DFT results

When Cu6KO8 (C2/m) is calculated with r2SCAN+U+rVV10, the magnetic moment is 0.0 μB/atom.
We ran HSE06+D3 on TlAt (Cmcm) and found that its formation energy is -0.5 eV/atom.
We ran HSE06 hybrid DFT on Mn8Ca3SrO16 (Pm) and found that its formation energy is -2.2 eV/atom.
When ScCs3As2 (Ibam) is calculated with r2SCAN meta-GGA, the formation energy is -0.9 eV/atom.
When the (1 1 -1) face of Ca3Ba2Si2N6 (C2/m) is calculated with r2SCAN meta-GGA, the ionization potential is 2.0 eV.
We ran r2SCAN meta-GGA on MnAu6Al2 (P-62m) and found that its bulk modulus is 141 GPa.
We ran r2SCAN meta-GGA on the (1 0 3) face of Ta2Sn3Zn2O13 (P-1) and found that its surface energy is 1.4 J/m2.
We ran r2SCAN meta-GGA on the (110) surface of MgAl2GeAs4 (I-42m) and found that its surface energy is 0.8 J/m2.
We ran r2SCAN meta-GGA on In3Rh7 (C2/m) and found that its shear modulus is 73 GPa and its Young's modulus is 196 GPa.
We ran r2SCAN meta-GGA on the (0 1 1) face of Ga4MgLi2Te8 (P1) and found that its surface energy is 0.4 J/m2.
When Sn9PbO20 (P2/c) is calculated with r2SCAN+rVV10, the bulk modulus is 195 GPa.
When the (1 0 0) face of RuSn2Te2 (P2_1) is calculated with r2SCAN+rVV10, the surface energy is 0.6 J/m2.
We ran r2SCAN meta-GGA on Al8ZnPt5Ni5Hf (I-4) and found that its computed band gap is 0.0 eV.
We ran r2SCAN meta-GGA on SnZn3Ni4 (C2/m) and found that its shear modulus is 45 GPa and its Young's modulus is 124 GPa.
When Ti2HfO6 (Pnma) (ion: Cu, by: interstitial, directions: 1) is calculated with HSE06 (on a learned potential's structures, which DFT didn't relax again where its forces were small, with any size correction from that potential's own relaxations, and in HSE06's lattice), the migration barrier for interstitial Cu along the easiest path, by HSE06 is 2.85 eV.
When the (0001) surface of Ba5SrMg2Si4O16 (P3m1) (another cut) is calculated with r2SCAN meta-GGA (remark: may be polar), the surface energy is 1.9 J/m2.
When La2CeYTi2O10 (Pm) is calculated with HSE06 hybrid DFT, the computed band gap is 2.3 eV.
We ran r2SCAN meta-GGA on the (100) surface of Li3Zn2Be2Al3S10 (Pna21) and found that its surface energy is 0.5 J/m2.
We ran r2SCANh on RhMn11Se12 (C2/m) and found that its largest atomic moment is 4.43 μB and its magnetisation is 0.10 T.
When WO3 (Pnma) is calculated with HSE06+D3, the volume is 12 Å³/atom. When WO3 (P21/c) is measured, the volume is 13.22 Å³/atom (diffraction).
When Cu2SiSe3 (Cc) is calculated with r2SCAN meta-GGA, the magnetic moment is 0.0 μB/atom.
When Ga3CoO6 (P2_1/m) is calculated with r2SCAN+U, the volume is 10 Å³/atom.
When Al5GaZn4Se12 (P1) is calculated with HSE06 hybrid DFT, the computed least direct gap is 3.38 eV and the computed band gap with spin-orbit coupling is 3.15 eV.
When SnIn2O5 (Cmcm) is calculated with HSE06 hybrid DFT, the computed band gap is 3.0 eV.
We ran HSE06 hybrid DFT on Li2Mg2SiTeS4 (Imm2) and found that its computed least direct gap is 2.95 eV and its computed band gap with spin-orbit coupling is 2.72 eV.
We ran r2SCAN meta-GGA on InLaS3 (Pnma) and found that its bulk modulus is 72 GPa.
We ran HSE06 hybrid DFT on ReCrTlO8 (P-3) and found that its computed band gap is 3.4 eV.
We ran r2SCAN+U on TlAl7Cr8Sb8O48 (Cmm2) and found that its density is 5.78 g/cm³ and its energy above competing phases is 46 meV/atom.
When cubic Laves phase Mo2Hf is calculated with r2SCAN meta-GGA, the volume is 18 Å³/atom. In the lab, Mo2Hf (Fd-3m) shows a volume of 17.97 Å³/atom (diffraction).
We ran r2SCAN+rVV10 on Mo10Nb4P7S14 (P-6) and found that its density is 5.57 g/cm³, its energy above competing phases is 26 meV/atom, its cohesive energy is 5.39 eV/atom and its states at Fermi level is 0.24 per eV per atom.
We ran r2SCAN+rVV10 on Mg2Sb4SiI8 (P3m1) and found that its computed band gap is 1.0 eV.
We ran r2SCAN meta-GGA on Lu4Rb3CsO8 (R-3m) and found that its density is 7.60 g/cm³, its energy above competing phases is 8 meV/atom and its cohesive energy is 5.61 eV/atom.